r²SCAN predicts that Cu4IrO4 (I4/m) has a largest site-resolved magnetic moment of 0.68 μ_B, a saturation magnetization of 0.00 T, an absolute DOS spin polarization at E_F of 0.00 % and an energy of the lowest non-ferromagnetic order relative to the ferromagnetic state of -19 meV per magnetic atom.

diffusion Monte Carlo on cohesion (with LDA's fixed nodes) predicts that BeTe (F-43m) has a DMC cohesive energy of 3.41 eV/atom. As measured, BeTe (F-43m) has a cohesive energy of 661 kJ/mol (heats of formation).

r²SCAN predicts that Ba2Ag(PO4)2 (P21/c) has a volume of 15.8 A^3/atom.

r2SCAN+rVV10 predicts that AcAgS2 (R-3m) has a calculated VBM–CBM gap of 3.14 eV.

r²SCAN gives a (001) slab of Mn5Co2Al (Pmn21) a surface energy σ of 2.05 J m-2.

r²SCAN gives TaNb4Fe4Si4 (I4/m) an elastic shear modulus of 101 GPa and a modulus of elasticity in tension of 258 GPa.

r2SCAN+rVV10 gives CaAuSb (P63mc) a volume of 24.4 A^3/atom. Experiment gives CaAuSb (P63/mmc) a volume of 23.85 Å³/atom (diffraction).

r²SCAN gives ScNi4Si2 (P42/mnm) a volume of 12.5 A^3/atom.

r²SCAN gives Y4O5 (P-1) a density of 4.80 g cm⁻³, an energy relative to competing phases of 67 meV atom⁻¹ and an atomization energy per atom of 6.93 eV/atom.

r2SCAN+rVV10 gives CoPdSb2 (P-3m1) a density of 9.29 g cm⁻³, an energy relative to competing phases of 32 meV atom⁻¹, an atomization energy per atom of 3.99 eV/atom and a density of states at the Fermi energy of 0.47 per eV per atom.

r2SCAN+rVV10 predicts that InGaSe (P-3m1) has a density of 5.19 g cm⁻³, an energy relative to competing phases of 167 meV atom⁻¹, an atomization energy per atom of 3.08 eV/atom and a density of states at the Fermi energy of 0.32 per eV per atom.

r²SCAN gives BaV3NS4 (Pmmn) (without spin polarization) an E_f of -1.33 eV/atom.

r²SCAN predicts that VMnC (Pmn21) has a density of 6.11 g cm⁻³, an energy relative to competing phases of 154 meV atom⁻¹, an atomization energy per atom of 5.44 eV/atom and a density of states at the Fermi energy of 0.44 per eV per atom.

r²SCAN gives NbPdZn2 (P4mm) a volume of 15.0 A^3/atom.

r²SCAN predicts that CaCO3 (calcium carbonate) (P-1) has an E_f of -2.43 eV/atom. In experiments on CaCO3 (calcite, R-3c), the formation enthalpy is -1206.9 kJ/mol (298 K).

r²SCAN gives AuGe2BO6 (C2) a density of 5.66 g cm⁻³, an energy relative to competing phases of 115 meV atom⁻¹ and an atomization energy per atom of 5.07 eV/atom.